DFT results

DFT (PBE) run on tantalum germanide (TaGe) [P63/mmc] finished: E_form = 0.38 eV atom⁻¹
PET-OMAD-S (machine-learned potential) run on Ge5SSeTe3 [I4mm] finished: E_form = -0.13 eV atom⁻¹
r2SCAN meta-GGA run on Co-Cu-In-Bi compound Co3Cu3In2Bi2 [Pmm2] (remark: doubtful: it includes the strain energy of another functional's geometry) finished: E_form = 0.31 eV atom⁻¹
DFT (PBE) run on lithium tantalum niobium selenide (Li2TaNbSe6) [R3] finished: E_form = -0.83 eV atom⁻¹
r2SCAN+D3(BJ)-ATM run on LiTaTeO6 [Imma] finished: E_form = -2.01 eV atom⁻¹
rVV10 run on lead scandium telluride (PbSc2Te4) [R-3m] finished: E_form = -0.90 eV atom⁻¹
LAK run on wurtzite manganous oxide, spins ferromagnetic (remark: doubtful: it includes the strain energy of another functional's geometry) finished: E_form = -2.02 eV atom⁻¹; vs lab value: MnO (Fm-3m): formation enthalpy = -385 kJ/mol (298 K)
DFT (PBEsol) run on Nb-W compound NbW [Cmmm] finished: E_form = -0.06 eV atom⁻¹
DFT (PBE) run on K2AgMnF6 [Fm-3m] (remark: doubtful: it includes the strain energy of another functional's geometry) finished: E_form = -2.48 eV atom⁻¹
TPSS run on In2AsSb [R3m] (remark: doubtful: it includes the strain energy of another functional's geometry) finished: E_form = -0.11 eV atom⁻¹
PET-OMat-S (machine-learned potential) run on In3AlGa2As6 [P31m] finished: E_form = -0.28 eV atom⁻¹
DFT (PBE) run on SnSiGe2 [Pmm2] finished: E_form = 0.09 eV atom⁻¹
vdW-DF-cx run on lead hafnium niobium oxide (Pb2HfNbO6) [R3m] (remark: doubtful: it includes the strain energy of another functional's geometry) finished: E_form = -2.54 eV atom⁻¹
DFT-LDA run on Pb2SiGeO8 [Pm] (remark: doubtful: it includes the strain energy of another functional's geometry) finished: E_form = -1.73 eV atom⁻¹
PET-MAD-S 1.6+D3(BJ) (machine-learned potential) run on BiFLiN [R3m] finished: E_form = -1.11 eV atom⁻¹
r2SCAN meta-GGA run on Bi4OSe5, sheet (remark: doubtful: it includes the strain energy of another functional's geometry) finished: E_form = -0.49 eV atom⁻¹
r2SCAN meta-GGA run on GeRu4Si [P-6m2] (remark: doubtful: it includes the strain energy of another functional's geometry) finished: E_form = -0.03 eV atom⁻¹
revPBE run on Ru-Co-Ag compound RuCo2Ag [P3m1] (remark: doubtful: it includes the strain energy of another functional's geometry) finished: E_form = 0.30 eV atom⁻¹
r2SCAN meta-GGA run on Hf2O8PbSi [Pm] finished: E_form = -2.80 eV atom⁻¹
MACE-MPA-0 (machine-learned potential) run on BaBiMnP [I4/mmm] (remark: not the ground state) finished: E_form = -0.54 eV atom⁻¹
SCAN run on tantalum niobium carbide (Ta3NbC4) [C2/c] (remark: doubtful: it includes the strain energy of another functional's geometry) finished: E_form = -0.63 eV atom⁻¹
DFT-LDA run on Mo2O3S3 [Cmm2] (remark: doubtful: it includes the strain energy of another functional's geometry) finished: E_form = -1.15 eV atom⁻¹
r2SCAN meta-GGA run on CO2 [P3221] finished: E_form = -0.84 eV atom⁻¹
DFT (PBE) run on GeSi2C3 [Imm2] finished: E_form = 0.49 eV atom⁻¹